{"compound": "alpha-nitrogen", "space_group": "No. 205", "method": "r²SCAN+D3(BJ)", "calculated smallest direct gap [eV]": 7.875, "measured": "N2 (Pa-3): optical gap = 8.5 eV (film, 6 K, VUV absorption)"}